Simulation summary

D03 Fe3Ga, 4 GPa by DFT-LDA → cell volume per atom 10.7 Å^3/atom [measured: Fe3Ga (Pm-3m) at ambient pressure: volume 12.67 Å³/atom (diffraction)]
Zr2TiNi in No. 123 by PET-OMAD-S (machine-learned potential) → Voigt–Reuss–Hill shear modulus 33.63 GPa, Hill-averaged Young's modulus 91.46 GPa, elastic stiffness coefficient c11 155.4 GPa, elastic stiffness coefficient c12 89.89 GPa, elastic stiffness coefficient c13 94.37 GPa, elastic stiffness coefficient c33 119.0 GPa